First-principles data

PBEsol gives Ba2Ag4SnAs3 [P-4m2] (remark: doubtful) an average DOS within approximately ±0.4 eV of the Fermi level of 0.336 states/eV per atom.
AM05 predicts that delta-SnAu has an average DOS within approximately ±0.4 eV of the Fermi level of 0.346 states/eV per atom.
r2SCAN predicts that neutral Va_{Si} in tetragonal Mo2SrSi2C [P4/mmm, #123] (cell size N_atoms = 24) has an average DOS within approximately ±0.4 eV of the Fermi level of 0.448 states/eV per atom.
HSE06 predicts that Mg_{In} (site 4 of 5) in trigonal In5BN3P3 [P3m1, #156] (5% Mg doping) has an average DOS within approximately ±0.4 eV of the Fermi level of 0.057 states/eV per atom.
r2SCAN+rVV10 gives orthorhombic Ni3Pt [Cmmm, #65] an average DOS within approximately ±0.4 eV of the Fermi level of 1.130 states/eV per atom, a near-EF spin polarization of -73.40 % and a largest local magnetic moment (spin contribution) of 0.877 μ_B.
SOGGA11 predicts that Sc4BiTe3 [Cmmm] has an average DOS within approximately ±0.4 eV of the Fermi level of 0.700 states/eV per atom.
MS1 predicts that P_{N} (site 2 of 3) in triclinic Hf5ScN5 [P-1, #2] (1/15 substitution) has an average DOS within approximately ±0.4 eV of the Fermi level of 0.317 states/eV per atom.
PBEsol predicts that Mg4In4Ga [Cm] has an average DOS within approximately ±0.4 eV of the Fermi level of 0.413 states/eV per atom.
PBEsol predicts that Cd substituting for Al in Ag2Zn3Al2 [C2/m] (1 in 8) has an average DOS within approximately ±0.4 eV of the Fermi level of 0.308 states/eV per atom.
HISS gives orthorhombic Al3MgBa2Ge4 [C222, #21] an average DOS within approximately ±0.4 eV of the Fermi level of 0.216 states/eV per atom.
HSE06 predicts that Ge_{Al} (12-fold site) in tetragonal Al5CoY [P4/mmm, #123] (1/20 substitution) (remark: doubtful: the k-mesh, or the interpolation on it, may be too coarse) has an average DOS within approximately ±0.4 eV of the Fermi level of 0.257 states/eV per atom.
r2SCAN predicts that tetragonal Zn5NiPd [P4/mmm, #123] has an average DOS within approximately ±0.4 eV of the Fermi level of 0.342 states/eV per atom.
LDA predicts that W_{Pd} in tetragonal PdTa [P4/nmm, #129] (25% W doping) has an average DOS within approximately ±0.4 eV of the Fermi level of 0.779 states/eV per atom.
TM predicts that neutral O_{i} in rhombohedral Au3Ba2 [R-3m, #166] (cell size N_atoms = 35) has an average DOS within approximately ±0.4 eV of the Fermi level of 0.483 states/eV per atom.
optB88-vdW predicts that neutral Pd_{Sb} (4-fold site) in tetragonal Pd4MgBa2Sb3 [P-4m2, #115] (cell size N_atoms = 30) has an average DOS within approximately ±0.4 eV of the Fermi level of 0.532 states/eV per atom.
LDA gives tetragonal USbTe [P4/nmm, #129] an average DOS within approximately ±0.4 eV of the Fermi level of 2.324 states/eV per atom, a near-EF spin polarization of 85.62 % and a largest local magnetic moment (spin contribution) of 2.262 μ_B. Experimentally, it has an ordered moment of 1.93 μB (tetragonal P4/nmm, single crystal, for U, magnetization).